Calculations on P (space group No. 166) (2 GPa) with DD-r2SCANH yield a theoretical lowest direct bandgap of 3.385 eV. As measured, P (black phosphorus (orthorhombic, layered), Cmce) at ambient pressure has a band gap of 0.28 eV (12 K, FTIR reflectivity).
Calculations on YFeB2O6 (space group No. 148) with HSE06 (remark: not the ground state) yield a wavenumber of the lowest-lying optical phonon at the Brillouin zone centre (negative if imaginary) of 146.5 cm-1.
Calculations on Ba6SrCa2Zn3 (space group No. 35) ((001)-plane biaxial strain: +1.5%) with r2SCAN (remark: without LO-TO splitting) yield a highest phonon wavenumber at q = 0 (without LO–TO splitting) of 137 cm-1.
Calculations on Hf4ZrS9Te (space group No. 156) (uniaxial strain ε = +1.5% along [11-20]) with r2SCAN+D3(BJ) yield a theoretical band-gap energy of 0.00 eV.
With GW (G0W0 from r2SCAN), we obtain for Ag3PS4 (space group No. 31) a theoretical lowest direct bandgap of 2.155 eV. Measurements on it find a band gap of 2.43 eV (powder, diffuse reflectance).
Calculations on Rb2HgBr3Cl (space group Cm) (on the lattice of K2HgBr3Cl) with PBEsol yield a wavenumber of the lowest-lying optical phonon at the Brillouin zone centre (negative if imaginary) of 31.95 cm-1, a mean clamped-ion dielectric constant of 3.650 and a n_avg (long-wavelength limit, mean over directions) of 1.910.
Calculations on MgSe (space group No. 156) with r2SCAN yield a wavenumber of the lowest-lying optical phonon at the Brillouin zone centre (negative if imaginary) of 32.94 cm-1, a mean clamped-ion dielectric constant of 4.238, a n_avg (long-wavelength limit, mean over directions) of 2.058 and an extraordinary minus ordinary refractive index of 0.015. Experimentally, MgSe (phase not stated) has a refractive index of 2.44 (at 589 nm). Experimentally, MgSe (rock salt, Fm-3m) has an electronic permittivity of 5.9.
With PBEsol, we obtain for Pt3Li2 (space group No. 164) (with the lattice vectors of Pt3Ag2) a ρλ product along [001] of 397.0 10⁻¹⁶ Ω m².
Calculations on CsTaO3 (space group No. 148) with revTPSS (remark: doubtful: it includes the strain energy of another functional's geometry) yield a heat of formation of -2.54 eV/atom.
Calculations on BaCdAg2Zn (space group No. 22) with r2SCAN+SOC yield a density of states N(E) averaged over approximately E_F ± 0.2 eV of 0.476 states/eV per atom.
Calculations on chalcopyrite CuBSe2 (space group I-42d) with AFQMC yield a cohesive energy of 3.963 eV/atom.
Calculations on GeSi11C2 (space group R3m) (-2.4% uniaxial strain along [0001], other dimensions held) with r2SCAN yield a theoretical band-gap energy of 0.00 eV.
With SCAN, we obtain for BaSrTiNbO6 (space group F-43m) a heat of formation of -3.31 eV/atom.
With PET-OMat-S (machine-learned potential), we obtain for TiNbMoCu5 (space group P4/mmm) an atomic volume of 13.7 Å^3/atom.
With r2SCAN, we obtain for Ca3TaN3 (space group No. 63) (remark: doubtful: two programs disagree under PBEsol) a mean clamped-ion dielectric constant of 8.763 and a n_avg (long-wavelength limit, mean over directions) of 2.960.
With HSE06, we obtain for GaAl5N5Sb (space group P3m1) a theoretical band-gap energy of 0.00 eV.